Simulation summary

## trigonal Mg6PtIn2 (space group P31m), Ag at the In position (Ag_In), 1 of 12 replaced
DFT (r2SCAN) results
lattice parameter a: 8.020 Å
cell parameter along the c axis: 3.370 Å
mean dopant–neighbour distance over the 11 closest atoms: 3.040 Å
relative change in volume per atom: -1.171 %

## orthorhombic MgCd3S2Se2 (space group Fmm2)
DFT (r2SCAN) results
lattice parameter a: 8.412 Å
b lattice parameter: 8.433 Å
cell parameter along the c axis: 11.89 Å

## hexagonal Ti4SbN2S (space group P-6m2)
DFT (r2SCAN) results
lattice parameter a: 3.226 Å
cell parameter along the c axis: 11.81 Å

## hexagonal Ti4C2PSe (space group P-6m2), Ge at the C position (Ge_C), 1 of 8 replaced
DFT (r2SCAN) results
lattice parameter a: 3.287 Å
cell parameter along the c axis: 11.56 Å
mean dopant–neighbour distance over the 6 closest atoms: 2.405 Å
relative change in volume per atom: 3.963 %

## hexagonal Y3Ir2In4 (space group P-6)
DFT (r2SCAN) results
lattice parameter a: 7.796 Å
cell parameter along the c axis: 3.855 Å

## ZrNiCuAl (space group P-3m1), Ga substituting for Al (next to 6 Ni), 1 in 8
DFT (r2SCAN) results
lattice parameter a: 4.138 Å
cell parameter along the c axis: 8.025 Å
mean dopant–neighbour distance over the 6 closest atoms: 2.489 Å
relative change in volume per atom: -0.080 %

## L12 TiCo3, Ge at the Ti position (Ge_Ti), x_Ge = 25%
DFT (r2SCAN) results
remark: doubtful
lattice parameter a: 3.597 Å
mean dopant–neighbour distance over the 12 closest atoms: 2.528 Å
relative change in volume per atom: 0.869 %

## orthorhombic Ti3MoSi4 (space group Pmmm), W at the Mo position (W_Mo), 1 of 4 replaced
DFT (r2SCAN) results
lattice parameter a: 3.503 Å
b lattice parameter: 4.379 Å
cell parameter along the c axis: 7.513 Å
mean dopant–neighbour distance over the 12 closest atoms: 2.753 Å
relative change in volume per atom: 0.068 %

## tetragonal Ca2RhPdN (space group P4/mmm)
DFT (r2SCAN) results
lattice parameter a: 4.961 Å
cell parameter along the c axis: 3.748 Å

## monoclinic CaAs2 (space group P21/m), Bi at the As position (Bi_As) (site 2 of 2), 1 of 16 replaced
DFT (r2SCAN) results
lattice parameter a: 4.447 Å
b lattice parameter: 3.810 Å
cell parameter along the c axis: 8.491 Å
mean dopant–neighbour distance over the 2 closest atoms: 2.756 Å
relative change in volume per atom: 2.200 %

## orthorhombic Na2ZnGe2Se6 (space group Fmmm)
hybrid DFT (HSE06) results
lattice parameter a: 11.21 Å
b lattice parameter: 11.21 Å
cell parameter along the c axis: 18.95 Å

## tetragonal Ca2NiAgC (space group P4/mmm), B at the C position (B_C), 1 of 6 replaced
DFT (r2SCAN) results
lattice parameter a: 5.171 Å
cell parameter along the c axis: 3.619 Å
mean dopant–neighbour distance over the 2 closest atoms: 1.882 Å
relative change in volume per atom: 1.385 %

## α-RbN3
hybrid DFT (HSE06) results
lattice parameter a: 6.376 Å
cell parameter along the c axis: 7.607 Å
expt.: a = 6.36 Å (I, tetragonal, 298 K)

## monoclinic Sr2Co2O5 (space group Cm)
DFT (PBEsol) results
lattice parameter a: 7.500 Å
b lattice parameter: 16.12 Å
cell parameter along the c axis: 5.300 Å

## monoclinic Ag2SiTe3 (space group Cm), Au at the Ag position (Au_Ag), 1 of 12 replaced
DFT (r2SCAN) results
lattice parameter a: 7.673 Å
b lattice parameter: 13.18 Å
cell parameter along the c axis: 7.218 Å
mean dopant–neighbour distance over the 4 closest atoms: 2.750 Å
relative change in volume per atom: -0.325 %

## orthorhombic Na3POS3 (space group Cmc21), Se at the S position (Se_S) (5-fold site), x_Se = 16.7%
hybrid DFT (HSE06) results
lattice parameter a: 9.612 Å
b lattice parameter: 11.82 Å
cell parameter along the c axis: 5.948 Å
average distance from the dopant site to its nearest neighbor: 2.235 Å
relative change in volume per atom: 2.560 %

## Mg4Pt2PdAu (space group R-3m)
DFT (r2SCAN) results
lattice parameter a: 4.489 Å
cell parameter along the c axis: 22.02 Å
calculated density: 10.25 g/cm^3
⟨dNN⟩: 2.719 Å
shortest nearest-neighbor distance: 2.711 Å

## Y2ScAlN4 (space group I-4), Pb substituting for Al, 1 in 4
DFT (r2SCAN) results
lattice parameter a: 5.071 Å
cell parameter along the c axis: 9.710 Å
mean dopant–neighbour distance over the 4 closest atoms: 2.327 Å
relative change in volume per atom: 3.889 %

## tetragonal SrPt2ZnIn (space group I-4m2), Cu at the Zn position (Cu_Zn), 1 of 5 replaced
DFT (r2SCAN) results
lattice parameter a: 4.261 Å
cell parameter along the c axis: 11.72 Å
mean dopant–neighbour distance over the 8 closest atoms: 2.829 Å
relative change in volume per atom: -0.536 %

## tetragonal CeNiSb2 (space group P4/nmm)
DFT (r2SCAN) results
lattice parameter a: 4.372 Å
cell parameter along the c axis: 9.579 Å

## wolframite-type NiMoO4 (space group P2/c), Ca at the Mo position (Ca_Mo), x_Ca = 12.5%
DFT (r2SCAN) results
remark: not the ground state
lattice parameter a: 4.551 Å
b lattice parameter: 5.613 Å
cell parameter along the c axis: 4.916 Å
mean dopant–neighbour distance over the 6 closest atoms: 2.266 Å
relative change in volume per atom: -0.228 %

## triclinic Nb3Ni5Sb5 (space group P1), Ti at the Nb position (Ti_Nb) (site 1 of 2), 1 of 6 replaced
DFT (r2SCAN) results
lattice parameter a: 5.923 Å
b lattice parameter: 7.168 Å
cell parameter along the c axis: 7.195 Å
mean dopant–neighbour distance over the 4 closest atoms: 2.479 Å
relative change in volume per atom: -0.320 %

## tetragonal RuNi3Al4 (space group P4/mmm), Pt at the Ni position (Pt_Ni) (next to 8 Al and 6 Ni), 1 of 12 replaced
DFT (r2SCAN) results
lattice parameter a: 2.972 Å
cell parameter along the c axis: 11.20 Å
mean dopant–neighbour distance over the 14 closest atoms: 2.710 Å
relative change in volume per atom: 1.397 %

## Ti5ZnAl2 (space group C2/m)
DFT (r2SCAN) results
lattice parameter a: 5.660 Å
b lattice parameter: 5.660 Å
cell parameter along the c axis: 8.496 Å

## YAgZrS4 (space group Imma), Br substituting for S (next to 1 Ag, 2 Y and 1 Zr), 1 in 16
DFT (r2SCAN) results
lattice parameter a: 7.523 Å
b lattice parameter: 7.998 Å
cell parameter along the c axis: 11.06 Å
mean dopant–neighbour distance over the 4 closest atoms: 2.937 Å
relative change in volume per atom: 0.442 %

## tetragonal MgLaZn2In (space group I-4m2)
DFT (r2SCAN) results
lattice parameter a: 4.433 Å
cell parameter along the c axis: 11.45 Å

## monoclinic Bi3SeS3 (space group P21/m), Te at the Se position (Te_Se), 1 of 4 replaced
DFT (r2SCAN) results
lattice parameter a: 9.109 Å
b lattice parameter: 3.954 Å
cell parameter along the c axis: 11.50 Å
mean dopant–neighbour distance over the 6 closest atoms: 3.185 Å
relative change in volume per atom: 2.663 %

## trigonal Ag3CuAl2 (space group P3m1), Ga at the Al position (Ga_Al) (site 2 of 2), 1 of 8 replaced
DFT (r2SCAN) results
lattice parameter a: 2.864 Å
cell parameter along the c axis: 13.46 Å
mean dopant–neighbour distance over the 12 closest atoms: 2.840 Å
relative change in volume per atom: 0.279 %

## monoclinic TaW3S7Se (space group Cm), Br at the S position (Br_S) (site 2 of 7), 1 of 14 replaced
r2SCAN+D3(BJ) results
lattice parameter a: 25.12 Å
b lattice parameter: 3.229 Å
cell parameter along the c axis: 5.598 Å
mean dopant–neighbour distance over the 3 closest atoms: 2.595 Å
relative change in volume per atom: -0.732 %

## melilite-type K2CoV2O7
DFT (r2SCAN) results
lattice parameter a: 8.420 Å
cell parameter along the c axis: 5.575 Å
expt.: a = 8.457, c = 5.573 Å (powder X-ray diffraction)

## orthorhombic La2GaAl5 (space group Amm2), Cd at the Ga position (Cd_Ga), 1 of 4 replaced
DFT (r2SCAN) results
lattice parameter a: 4.564 Å
b lattice parameter: 6.737 Å
cell parameter along the c axis: 11.70 Å
mean dopant–neighbour distance over the 6 closest atoms: 2.864 Å
relative change in volume per atom: 0.986 %

## Mn5Si3-type Zr5Si3, Cd at the Zr position (Cd_Zr) (15-fold site), 1 of 20 replaced
DFT (r2SCAN) results
lattice parameter a: 7.979 Å
cell parameter along the c axis: 5.602 Å
mean dopant–neighbour distance over the 15 closest atoms: 3.273 Å
relative change in volume per atom: -0.006 %